matlockite-type BaFCl, at 1 GPa / rSCAN / hole mass (harmonic mean over directions): 1.553 m_e
NbVW2 (P2/m), P2/m order with 75% unlike pairs / PBEsol / density of states within about 0.4 eV of the Fermi level: 0.754 states/eV per atom / energy relative to the P2/m order with 50% unlike pairs: -2.470 meV/atom
Sc2AlN3 (Immm) / MS2 / volume: 10 Å³/atom
Pd₅CuSn₆ (P3̄m1) / PBEsol / volume: 19 Å³/atom
PbFCl-type YOCl, +1.12% shear deformation between [001] and [100] / PBE / energy relative to the unstrained cell: 0.158 meV/atom / shear stress: 0.258 GPa
ScLaSi₂O₇ (C2) / MACE-MPA-0 (machine-learned potential) (remark: without LO-TO splitting) / top optical phonon: 940 cm-1
ZnCo₄O₇ (C2/c) / PBE+U / net moment: 0.0 μB/atom
Mo2SSe2Te (P21/m) / PET-OMAD-S+D3(BJ) (machine-learned potential) / volume: 19 Å³/atom
V₆AlIn (Pm3̄) / PBE / calculated band gap: 0.0 eV
KNaCl₂ (P3̄m1), +1.5% biaxial strain parallel to (0001), zero out-of-plane strain / PBE / calculated smallest direct gap: 4.837 eV
Ta₂CrC₃ (Immm) / revPBE / calculated band gap: 0.0 eV
λ-Ta₂O₅ (Pbam), at 10 GPa / PBEsol / calculated smallest direct gap: 2.170 eV; vs observed: Ta2O5 (Amm2) at ambient pressure: band gap 4.0 eV (powder, diffuse reflectance)
Ga2AlPAs2 (Imm2), -1% biaxial strain in the (001) plane / GFN1-xTB (tight binding) / energy relative to the unstrained cell: 1.341 meV/atom / mean in-plane stress, positive in tension: -0.961 GPa
hexagonal Ni2In (P63/mmc) / LAK (remark: doubtful: the average over energy may be far from the value at the Fermi level itself, and can even change the other way) / density of states within about 0.2 eV of the Fermi level: 0.685 states/eV per atom
VAsBr, free-standing 2D crystal, +2% in-plane biaxial strain / PBE (remark: doubtful: the smearing may have much effect on the result) / net moment: 0.2 μB/atom
GeSi3O8 (Immm), at 6 GPa / PBE0@PBE / calculated smallest direct gap: 6.943 eV